First-principles data

In4NAs2Bi in #160 was studied in PET-OMAD-S (machine-learned potential), where its lowest zone-centre optic mode frequency (negative when imaginary) equals 18.81 cm-1. Within MACE-MPA-0 (machine-learned potential), Pb2MgSnSe4 in #10 is found to have a volume per atom of 27.3 Å^3/atom. BaSrCa2As2O in #107 (on the lattice of BaSrCa2Sb2O) was studied in DFT-PBEsol (remark: without LO-TO splitting), where its top zone-centre optical mode equals 299 cm-1. Within DFT-r2SCAN, Ge3Si2C in #156 (-1% biaxial strain in the (10-10) plane) is found to have a density of states within about 0.2 eV of the Fermi energy of 0.061 states/eV per atom, a strain energy Es of 2.462 meV atom⁻¹ and an average in-plane stress (tensile positive) of -2.215 GPa. ScTiRh in #189 was studied in DFT-PBEsol (remark: doubtful), where its intrinsic resistivity at 300 K equals 147.8 μΩ-cm. KGaPo2 in #140 was studied in DFT-PBEsol, where its modulus of rigidity (Hill average) equals 11.17 GPa, its E_VRH equals 28.09 GPa, its elastic tensor component C11 equals 30.87 GPa, its elastic tensor component C12 equals 13.98 GPa, its elastic tensor component C13 equals 9.11 GPa and its elastic tensor component C33 equals 49.50 GPa. Within DFT-PBEsol, Zn2GeSiSb2As2 in #5 is found to have a volume per atom of 24.6 Å^3/atom. Within DFT-r2SCAN, HgMgC4N4S4 in #82 is found to have a hole effective mass mh* harmonically averaged over directions of 3.060 m_0. Within DFT-HSE06, Hf2RuCu in #225 (+0.8% uniaxial strain along [110]) is found to have a density of states within about 0.2 eV of the Fermi energy of 0.501 states/eV per atom, an average Fermi velocity of 4.110 10⁵ m/s, a strain energy Es of 0.609 meV atom⁻¹ and an axial stress under uniaxial loading (tensile positive) of 1.313 GPa. Within DFT-r2SCAN, Y3CuO6 in #10 is found to have an enthalpy of formation of -3.06 eV per atom. Within DFT-PBEsol, GaAl2SbAs2 in Imm2 (remark: doubtful) is found to have a hole effective mass mh* harmonically averaged over directions of 0.167 m_0. θ-Ni2Si in P63/mmc was studied in DFT-HSE06, where its volume per atom equals 10.6 Å^3/atom. In the lab, it shows a volume of 10.51 Å³/atom (diffraction).